Simulation summary

formula; symmetry; system; experiment; theory; volume [Å³/atom]
Zn2Bi; I41/amd, #141; -; -; PET-MAD-S 1.6 (machine-learned potential); 20.2
Ti2SiO6; C2, #5; -2% uniaxial strain along [001]; -; MACE-MPA-0 (machine-learned potential); 17.0
TiSi2O6; C222, #21; -; -; DFT (LDA); 15.3
face-centered cubic Sc; -; -; volume 23.41 Å³/atom (diffraction); DFT-r2SCAN; 25.2